With DFT (PBEsol), we obtain for the (110) surface of AgGaTe2 in I-42d (8.9 Å film) an electron affinity of 3.95 eV.
Calculations on the orthorhombic AgCuAl (100) surface in Imm2 (4.5 Å thin film) with r2SCAN meta-GGA yield a work function of 4.31 eV.
Calculations on the (11-20) surface of ScGaN2 in P3m1 (8.4 Å film) with r2SCAN meta-GGA yield a mean distance to the nearest neighbour of 1.949 Å, a distance between the film's outermost nuclei of 6.965 Å and a shortest distance between two atoms of 1.858 Å.
Calculations on a (010) slab of VNi₂ (thickness ~7 Å, Mo replacing the outermost V atoms) with LDA (VWN) yield a density of states within about 0.2 eV of the Fermi level of 1.381 states/eV per atom.
Calculations on SnGe2S6 in C2 with r2SCAN meta-GGA yield a volume of 24.8 Å³ per atom.
Calculations on orthorhombic TiVNb₂O₈ in Immm with DFT (PBEsol) yield an energy of formation of -2.76 eV per atom.
With DFT (PBE), we obtain for the ω-titanium (112̄0) surface (4.5 Å thin film) a work function of 3.32 eV. Measurements on Ti (P63/mmc) find a work function of 4.2 eV (photoelectric emission).
With DFT (PBE), we obtain for the cubic potassium tetrahydroborate (110) surface in F4̄3m (9.4 Å thin film) a surface energy of 0.20 J/m².
Calculations on a neutral interstitial fluorine atom (Fᵢ) in tetragonal ReSTe in I4̄m2 (24-atom simulation cell) with DFT (PBE) yield a largest shift of a host atom of 0.034 Å.
With DFT (PBEsol), we obtain for the rhombohedral Pb₃CdTe₄ (112̄0) surface in R3̄m (9.0 Å thin film) a mean distance to the nearest neighbour of 2.956 Å, a distance between the film's outermost nuclei of 7.426 Å and a shortest distance between two atoms of 2.810 Å.
Calculations on the sphalerite zinc(II) selenide (110) surface (8.0 Å thin film) with r2SCAN meta-GGA yield a surface energy of 0.42 J/m². In the lab, it shows a surface energy of 0.6 J/m² ((110) face, fracture energy, fracture experiments).
With DFT (PBEsol), we obtain for the orthorhombic TaNb₃Ru₄ (010) surface in Cmmm (5.9 Å thin film) a surface energy of 3.27 J/m².
Calculations on the (110) surface of sinoite (disilicon dinitride oxide) (18.8 Å thin film) with PBE0@PBE yield an ionization potential of 8.11 eV.
With DFT-LDA, we obtain for the (100) surface of CaMnBi2 in P4/nmm (9.1 Å film) (remark: not the ground state; doubtful: it includes the strain energy of another functional's geometry) a surface energy of 0.63 J/m².
With DFT (PBE), we obtain for orthorhombic WMoS₃O in Amm2 a density of states within about 0.4 eV of the Fermi level of 0.558 states/eV per atom.
With HSE03, we obtain for a two-dimensional (2D) nanosheet of Hf₃SnS₄Se₂Te₂ (remark: doubtful: the step to a band edge, which was taken from another method's bands, may not hold here) a work function of 5.38 eV.
With PET-OMat-S (machine-learned potential), we obtain for the monoclinic PtNiAl₂ (100) surface in P2₁ (14.2 Å thin film) a surface energy of 1.56 J/m².
With DFT (PBEsol), we obtain for the tetragonal ScAlN₂ (101) surface in I4₁/amd (7.7 Å thin film) a mean distance to the nearest neighbour of 1.971 Å, a distance between the film's outermost nuclei of 6.832 Å and a shortest distance between two atoms of 1.914 Å.
With DFT (PBEsol), we obtain for the fluorite-type strontium dichloride (111) surface (8.0 Å thin film) an ionization potential of 7.23 eV.
With DFT (PBEsol), we obtain for cubic K₃GaCl₆ in Fm3̄m a computed band gap of 3.45 eV.
Calculations on the (100) surface of LaAl4 in I4/mmm (4.3 Å film) with DFT (PBE) (remark: doubtful) yield a density of states within about 0.2 eV of the Fermi level of 0.692 states/eV per atom.
With DFT (PBE), we obtain for the rhombohedral PdNi (112̄0) surface in R3̄m (8.1 Å thin film) a surface energy of 1.70 J/m².
Calculations on a two-dimensional (2D) nanosheet of hexagonal bismuth telluride chloride in P6₃mc (1 layer thick) with HSE06@PBE yield a computed band gap of 2.49 eV. Experimentally, bulk BiTeCl (polar hexagonal layered, P63mc) has a band gap of 0.7 eV (optical spectroscopy).
With HSE06@PBE, we obtain for Re substituting for Nb (site 2 of 2) in LaYNb2O8 in C2 (1 in 4) a computed widest gap near the Fermi level of 2.294 eV, a computed gap between filled and empty levels of 2.278 eV, a net spin moment of the cell of 2 μB and a largest spin moment on one atom of 1.349 μB.